Task: estimate the PET-OMAD-S (machine-learned potential) result for W2S5O (I4/mmm).
Answer: bulk modulus 117 GPa

Task: estimate the PET-OMat-S (machine-learned potential) result for the (010) surface of Ge$_{2}$BiSbTe$_{5}$ (Cm) (12.1 Å thick film).
Answer: surface energy 0.06 J/m²

Task: estimate the DFT-PBEsol result for a neutral native selenium interstitial (Se$_{\mathrm{i}}$) in kesterite-type Cu$_{2}$ZnGeSe$_{4}$ (periodic cell with 32 atoms).
Answer: computed widest gap near the Fermi level 0.297 eV and computed gap between filled and empty levels 0.000 eV
Experiment gives undoped Cu2ZnGeSe4 (I-4) a band gap of 1.38 eV (powder, diffuse reflectance).

Task: estimate the DFT-PBE result for the (100) surface of GeSi3 (C2) (13.5 Å film, hydrogen-capped).
Answer: distance between the film's outermost nuclei other than H 11.40 Å and shortest distance between two atoms other than H 2.317 Å

Q: What does DFT-r2SCAN give for the (110) surface of chalcopyrite MgGeP$_{2}$ (6.1 Å thick film)?
A: The ionization potential is 5.46 eV.

Q: What does DFT (LDA) give for a neutral Ta vacancy in Ba3SrTa2O9 (P-3m1) (30-atom cell)?
A: The mean outward shift of the defect site's first shell of neighbours is -0.022 Å and the largest shift of a host atom is 0.485 Å.

Task: estimate the DFT-PBE result for the (0001) surface of α-quartz SiO2 (P3221) (9.2 Å film).
Answer: ionization potential 8.40 eV
In the lab, SiO2 (amorphous) shows an ionisation energy of 9.4 eV.

Q: What does DFT (LDA) give for the (010) surface of ordered Hf$_{0.5}$Ti$_{0.5}$Si (Pmc2$_{1}$) (10.3 Å thick film)?
A: The work function is 4.17 eV.

Q: What does PBEsol+U give for the (11$\bar{2}$0) surface of ordered ZnSe$_{0.5}$Te$_{0.5}$ (P3m1) (8.3 Å thick film)?
A: The ionization potential is 5.66 eV.

Task: estimate the DFT-PBEsol result for a neutral sulfur vacancy (V$_{\mathrm{S}}$) (next to 3 W) in NbWS$_{2}$Se$_{2}$ (P3m1) (periodic cell with 24 atoms).
Answer: density of states within about 0.4 eV of the Fermi level 0.437 states/eV per atom

Task: estimate the DFT-PBEsol result for ZrGa$_{2}$ (Cmmm).
Answer: density of states within about 0.2 eV of the Fermi level 0.348 states/eV per atom

Task: estimate the DFT-PBEsol result for the (11$\bar{2}$0) surface of NbP (P$\bar{6}$m2) (10.0 Å thick film).
Answer: work function 3.94 eV